Experiment gives FeF3 (Fd-3m) an ordered moment of 3.32 μB (for Fe, by neutron scattering). Experiment gives FeF3 (R-3c) a saturation magnetisation of 0.00402 T (300 K, weak ferromagnetic moment). With r2SCAN+U, we obtain for FeF3 (P-62c) a largest atomic moment of 4.07 μB, a magnetisation of 0.00 T and a lead of parallel spins over the best other order of -132 meV per magnetic atom.